{"compound": "AlAsIn2P2", "space_group": "Imm2", "system": "-3% uniaxial strain along [010]", "method": "GW (G0W0@PBE)", "computed Eg (direct) [eV]": 1.653}
{"compound": "rock-salt CaS", "space_group": "Fm-3m", "method": "B3PW91", "computed Eg (direct) [eV]": 5.199, "experimental value": "smallest direct gap = 5.3 eV"}
{"compound": "ordered In0.25Al0.75As", "space_group": "Cm", "system": "-2% uniaxial strain along [001]", "method": "HSE06", "computed Eg (direct) [eV]": 2.102}
{"compound": "ordered Sn0.25Si0.75O2", "space_group": "C2", "system": "at 10 GPa", "method": "HSE06", "computed Eg (direct) [eV]": 5.027}
{"compound": "tin selenide (SnSe)", "space_group": "P4/nmm", "method": "SCAN", "remark": "doubtful: the gap is so narrow that the bands may be crossed or inverted", "computed Eg (direct) [eV]": 0.378, "experimental value": "SnSe (Pnma): smallest direct gap = 1.3 eV (bulk)"}
{"compound": "mercuric fluoride (HgF2)", "space_group": "Fm-3m", "system": "on the lattice of CdF2", "method": "HSE06@PBE", "computed Eg (direct) [eV]": 2.946}
{"compound": "tetragonal tungsten trioxide", "space_group": "P4/nmm", "system": "+2% uniaxial strain along [110]", "method": "HSE06@PBE", "computed Eg (direct) [eV]": 2.175, "experimental value": "unstrained WO3 (P21/c): smallest direct gap = 3.5 eV (direct optical gap, photoelectrochemical)"}
{"compound": "AgAu3O2", "space_group": "R-3m", "system": "+1.5% biaxial strain in the (0001) plane", "method": "HSE06@PBE", "computed Eg (direct) [eV]": 1.917}
{"compound": "Hf3ZrO8", "space_group": "P-42m", "system": "+2% uniaxial strain along [001]", "method": "LDA", "computed Eg (direct) [eV]": 4.458}
{"compound": "CuAgAl2Se4", "space_group": "I-4", "system": "+2% biaxial strain in the (001) plane", "method": "PBEsol", "computed Eg (direct) [eV]": 0.838}
{"compound": "SSeW", "space_group": "P-6m2", "method": "PBE", "computed Eg (direct) [eV]": 0.981, "experimental value": "SSeW (alloy, P63/mmc): optical gap = 1.77 eV (1 layer, micro-photoluminescence peak)"}
{"compound": "14H-silicon carbide", "space_group": "P3m1", "method": "WC", "computed Eg (direct) [eV]": 2.865, "experimental value": "SiC (cubic, F-43m): smallest direct gap = 6.0 eV (300 K)"}
{"compound": "ScZnAlO4", "space_group": "R3m", "method": "HSE06+D3(BJ)-ATM", "computed Eg (direct) [eV]": 5.096}
{"compound": "AgAlSeTe", "space_group": "Cc", "system": "-3.6% biaxial strain in the (001) plane, other dimensions held", "method": "revPBE+D3(BJ)", "computed Eg (direct) [eV]": 1.339}
{"compound": "Ba2ZrTiO6", "space_group": "P4mm", "system": "on the lattice of Pb2ZrTiO6", "method": "revTPSS", "computed Eg (direct) [eV]": 2.386}
{"compound": "Br6K2PbSn", "space_group": "P4/mmm", "system": "on the lattice of K2PbSnI6", "method": "HSE06@PBE", "computed Eg (direct) [eV]": 2.289}